Simulation summary

ordered Sr₀.₂₅Ca₀.₇₅S [P4/mmm, no. 123], +0.75% uniaxial strain parallel to [110]; BEEF-vdW; computed band gap: 2.64 eV
Ni₃S [Cmcm, no. 63], +4.5% (001) biaxial strain; PBEsol+DMFT; computed band gap: 0.00 eV
Pb₃SnSe₃Te [R3m, no. 160], (0001) in-plane biaxial strain of -3%, no out-of-plane cell relaxation; DFT (LDA); computed band gap: 0.00 eV
InBSb2 [R3m]; DFT-PBEsol; computed band gap: 0.00 eV
RbAg₃Te₂ [P-3m1, no. 164], -0.8% (0001) biaxial strain; DFT-HSE06; computed band gap: 2.37 eV
CdAg2ZrS4 [I-4], on the lattice of CdAg2TiS4; DFT-PBEsol; computed band gap: 1.46 eV
AsPO2F6 [P-1], at 8 GPa; HSE06+D3(BJ); computed band gap: 7.68 eV
CdPbS₂ [P4/mmm, no. 123]; DFT (LDA); computed band gap: 0.00 eV
In₃Al₃NP₅ [P3m1, no. 156], +1.5% uniaxial strain parallel to [1-100]; r2SCANh (remark: doubtful); computed band gap: 0.25 eV
CaMgLa₂ [Pmm2, no. 25]; MS0; computed band gap: 0.00 eV
GaAl₂P₃ [I-4m2, no. 119], -2% (001) biaxial strain; DFT-r2SCAN; computed band gap: 1.71 eV
YHfTaO₆ [P4₂nm, no. 102]; DFT-HSE06; computed band gap: 5.11 eV
Cu₂NiSiS₃Te [Cm, no. 8]; DFT-HSE06 (remark: doubtful); computed band gap: 0.79 eV
Mg₂AuN [R-3m, no. 166]; WC; computed band gap: 0.00 eV
BaZnOSe [P3m1], on the lattice of BaZnOTe; HISS+SOC; computed band gap: 2.76 eV
AgInSn [R-3m, no. 166]; DFT-r2SCAN; computed band gap: 0.00 eV
gallium mononitride, +1.5% shear deformation between [0001] and [1-100]; M06-SX; computed band gap: 3.55 eV; vs measured: unstrained GaN (hexagonal, P63mc): band gap 3.4 eV
Mn₃Si₄ [I4/mmm, no. 139]; DFT-HSE06; computed band gap: 0.00 eV
orthorhombic magnesium silicon nitride [Pna2₁, no. 33], +0.8% (001) biaxial strain; DFT-HSE06; computed band gap: 5.40 eV; vs measured: unstrained MgSiN2 (wurtzite-type superstructure, orthorhombic, Pna21): band gap 5.6 eV (powder, X-ray absorption and emission spectroscopy)
V3Cr7W2 [Immm]; DFT-PBEsol; computed band gap: 0.00 eV
PH₂F₃ [Cmcm, no. 63], pressure: 0.5 GPa; optB88-vdW; computed band gap: 6.40 eV
V₅Mo₃ [Pmm2, no. 25]; DFT-HSE06; computed band gap: 0.00 eV
ordered Hf₀.₅Ti₀.₅SeTe [P3m1, no. 156]; r2SCAN+SOC; computed band gap: 0.00 eV
In₂AlNAs₂ [I-4m2, no. 119], -0.5% (001) biaxial strain; Hartree-Fock; computed band gap: 5.52 eV
1T-platinum disulphide, +3% (10-10) biaxial strain; DFT (LDA) (remark: doubtful: the gap is so narrow that the bands may be crossed or inverted); computed band gap: 0.05 eV; vs measured: unstrained PtS2 (P-3m1): band gap 0.95 eV (layer-type structure)
ordered CaSn₀.₅Ge₀.₅Se₂ [P2/m, no. 10]; DD-PBE0; computed band gap: 1.46 eV
RuAsTe [P21/c]; DFT-HSE06; computed band gap: 0.85 eV
Pb₃GeS₃Se [R3m, no. 160]; DFT-PBEsol (remark: doubtful: the gap is so narrow that the bands may be crossed or inverted); computed band gap: 0.08 eV
Zn₂ScIn₃O₈ [R-3m, no. 166]; SG4; computed band gap: 1.75 eV
scheelite calcium wolframate, +1.5% shear deformation between [001] and [110]; DD-r2SCANH; computed band gap: 7.02 eV
SrInAlTe4 [P4/nbm], on the lattice of BaInAlTe4; WC; computed band gap: 0.86 eV
ordered Mg₀.₅Cd₀.₅GeAs₂ [I-4, no. 82]; vdW-DF2; computed band gap: 0.00 eV